First-principles data

Al₂Pd₅Si (Pnma) (spin-restricted) was studied in r2SCAN, where its ΔE_f equals -0.8 eV per atom. Experimentally, Ta0.6W0.4 (alloy, Im-3m) has a bulk modulus of 237.9 GPa (298 K, ultrasonic pulse superposition). Ta3W2 (I4/mmm) was studied in PBEsol, where its incompressibility equals 248 GPa. Within r2SCAN, Ga₃ZnTi₅(10-10) (P6₃/mcm) is found to have a surface energy per unit area of 1.8 J/m². The (112) surface of LaNiIn4 (Cmcm) was studied in RPBE, where its non-dissociative N₂ adsorption energy with the RPBE functional equals -0.43 eV. OsZn16Sn15Sb16P16 (P1) was studied in r²SCAN+rVV10, where its ΔE_f equals -0.1 eV per atom. Within r2SCAN, V₂Sc₃Si₃ (P6₃/mcm) is found to have an average energy of a set of vacancies of 2.50 eV. GaAl3P4 (P-43m) was studied in DD-r²SCANH with spin-orbit coupling, where its calculated energy band gap equals 2.5 eV. Within r2SCAN, anti-Ruddlesden-Popper Na₄OI₂ is found to have a ΔE_f of -1.5 eV per atom. Within r²SCAN+rVV10, Bi₂InSr(201) (P4/nmm) is found to have a vacuum work function of 3.8 eV. ZnNi₅Fe₄(111) (Pmmm) was studied in r2SCAN, where its surface energy per unit area equals 2.3 J/m². Within r2SCAN, Mo₃B (Cmcm) is found to have a mass per unit volume of 9.43 g cm⁻³, an energy above the convex hull of competing phases of 79 meV atom⁻¹, a cohesive energy of 5.95 eV per atom and a density of states at the Fermi level of 0.63 per eV per atom. Within r2SCAN, SnSrGeO₅ (C2/c) is found to have a magnetic moment of 0.0 μB/atom. Within r²SCAN+rVV10, ordered CdTe₀.₂₅S₀.₇₅(103) (I-42m) is found to have a surface energy per unit area of 0.7 J/m². Within r2SCAN, PdGeSb (Pbca) is found to have a modulus of rigidity (G) of 53 GPa and a Young's modulus (Y) of 135 GPa. Mo₃CsCl₇(2-1-11) (P-31c) was studied in r²SCAN+rVV10, where its surface energy per unit area equals 0.2 J/m². AlFe₂Ge (Fm-3m) was studied in r2SCAN, where its ΔE_f equals 0.0 eV per atom. TiZn₂ON₂ (Cmc2₁) was studied in r2SCAN, where its mass per unit volume equals 5.09 g cm⁻³, its energy above the convex hull of competing phases equals 18 meV atom⁻¹ and its cohesive energy equals 4.58 eV per atom. Within r²SCAN+rVV10, against HSE06's band edges, C on N's site in Sb(N3)3 (P-1) is found to have an acceptor energy level E_A measured from the top of the valence band of 1.05 eV and a deepest defect level measured from the nearest band edge of 1.05 eV. MgTiP₂O₈ (Pmc2₁) was studied in r²SCAN+U, where its calculated energy band gap equals 2.9 eV. Within r2SCAN, Al₄Cu₃Co (Im-3m) is found to have a volume of 12 Å^3/atom. V₃ZnO₇ (Pnma) was studied in r²SCAN+U, where its magnetic moment equals 0.3 μB/atom. Ti₉ScN₉(-121) (P-1) was studied in r2SCAN (remark: on (−121), with the saddle 0.39 eV below the gas), where its activation barrier E_a for dissociative adsorption of H₂O(g) calculated with the r2SCAN functional equals 0.00 eV. Within r2SCAN, CuLuO₃(100) (Pnma) is found to have a valence band maximum below the vacuum level of 6.2 eV. Within r2SCAN, B20 rhenium monosilicide(100) is found to have a surface energy per unit area of 2.6 J/m².